According to DD-RSH-CAM, I4 Se1 Tl2 in I4/mmm has a calculated minimum direct band gap of 2.627 eV.
At the r2SCAN level, Mg1 Pb4 S3 Se2 in I4mm shows a calculated minimum direct band gap of 1.031 eV.
According to HSE06, SrCuAgGeS3Se in P1 (at 2 GPa) (remark: doubtful: this method may have relaxed the cell to another structure than the given one) has a calculated minimum direct band gap of 2.010 eV.
According to HSE06, Cu1 Na1 Se4 Sn1 Zn1 in I-4 has a calculated minimum direct band gap of 1.335 eV and a hole conductivity effective mass (directional harmonic mean) of 0.438 m_0.
At the SCAN0 level, calcium zinc oxysulfide in P6_3mc (+1.5% uniaxial strain along [11-20]) shows a calculated minimum direct band gap of 4.998 eV. As measured, CaZnOS (P63mc) has an optical gap of 4.5 eV (the peak of the host exciton's band, not its onset, at 10 K, by luminescence excitation spectroscopy, on a powder).
According to evGW0@r2SCAN, F1 Ir1 S1 in P3m1 (at 2 GPa) has a calculated minimum direct band gap of 3.171 eV.
According to DD-PBE0, Hf2CN4 in P-3m1 (-2% uniaxial strain along [0001]) has a calculated minimum direct band gap of 3.728 eV.
At the PBEsol+D3 level, wurtzite aluminium antimonide (+0.75% biaxial strain in the (0001) plane) shows a calculated minimum direct band gap of 0.911 eV. As measured, unstrained AlSb (phase not stated) has a smallest direct gap of 2.3 eV (298 K, at zone centre).
According to HSE06, ZnCdSSe in Pmm2 has a calculated minimum direct band gap of 2.019 eV. Experimentally, Cd0.5Zn0.5S0.5Se0.5 (wurtzite, P63mc) has a band gap of 2.45 eV (film, 300 K, optical transmission).
According to r2SCAN+D3(BJ), Al2S3 in C2/m has a calculated minimum direct band gap of 2.706 eV. As measured, Al2S3 (P61) has a band gap of 4.1 eV.
According to r2SCAN+D3(BJ)-ATM, calcium fluorotitanate in R-3 has a calculated minimum direct band gap of 5.404 eV.
According to HSE06+D3(BJ), elemental nitrogen in C2/c (at 6 GPa) has a calculated minimum direct band gap of 9.033 eV. In experiments on N2 (Pa-3), the optical gap is 8.5 eV (film, 6 K, VUV absorption).
According to HSE06, RbScO2 in I-42d (on the lattice of RbAlO2) has a calculated minimum direct band gap of 5.966 eV.
At the r2SCAN+D3(BJ) level, Cs1 Na2 O6 Rb1 Ti2 in Amm2 shows a calculated minimum direct band gap of 4.061 eV.
According to M08-SO, Cd1 Cu2 Se4 Si1 in Pmn2_1 (+1% uniaxial strain along [010]) has a calculated minimum direct band gap of 3.704 eV.
According to HSE06, Nowotny–Juza lithium zinc phosphide (at 6 GPa) has a calculated minimum direct band gap of 2.977 eV.
At the HSE06+D3(BJ) level, ZrSnSSe3 in Cm shows a calculated minimum direct band gap of 1.612 eV.
At the WC level, Ba1 Cu2 Hf1 S4 in I222 (+2.4% uniaxial strain along [100], other dimensions held) shows a calculated minimum direct band gap of 1.528 eV.
At the PBEsol level, Rb2YSbTe4 in P2/m shows a calculated minimum direct band gap of 1.305 eV.
According to HSE06, In4Al3P6Sb in Cm (+3% shear strain between [001] and [010]) has a calculated minimum direct band gap of 1.767 eV, an energy difference ΔE with respect to the unstrained lattice of 3.230 meV atom⁻¹ and a shear component of the stress tensor of 1.413 GPa.
At the HSE06 level, Ag2NaLiZn2Se4 in C222 shows a calculated minimum direct band gap of 2.248 eV.
At the HSE06 level, Al3 As1 Sb2 in P6_3mc shows a calculated minimum direct band gap of 0.988 eV and a hole conductivity effective mass (directional harmonic mean) of 0.252 m_0.
According to MS1, B3 In1 N4 in Cm (+0.5% biaxial strain in the (001) plane) has a calculated minimum direct band gap of 1.012 eV.
According to HSE06, La1 N2 Sc1 in P3m1 (on the lattice of YScN2) has a calculated minimum direct band gap of 0.445 eV.
According to TASK, S7 Se3 Sn3 Zr2 in P3m1 has a calculated minimum direct band gap of 1.884 eV.
According to r2SCAN50, Ca4SnN4 in P-1 (on the lattice of Ca4TiN4) has a calculated minimum direct band gap of 4.758 eV.
According to sX-LDA, As1 B3 P1 Sb1 in Imm2 has a calculated minimum direct band gap of 0.908 eV.
At the HSE06 level, Al2 B1 Ga1 P4 in Pmm2 (at 3 GPa) shows a calculated minimum direct band gap of 1.605 eV.
At the r2SCAN+rVV10 level, K2 Li1 Na1 O4 Zn2 in Cm (on the lattice of Rb2NaLiZn2O4) shows a calculated minimum direct band gap of 2.025 eV.
At the HSE06 level, As1 Ga1 In2 P2 in P3m1 shows a calculated minimum direct band gap of 0.802 eV.
At the HSE06 level, Ca1 Cl8 Sr1 Zn2 in I-4 shows a calculated minimum direct band gap of 5.941 eV.
According to r2SCAN, Ti2Sn3C5 in R3m has a calculated minimum direct band gap of 1.808 eV.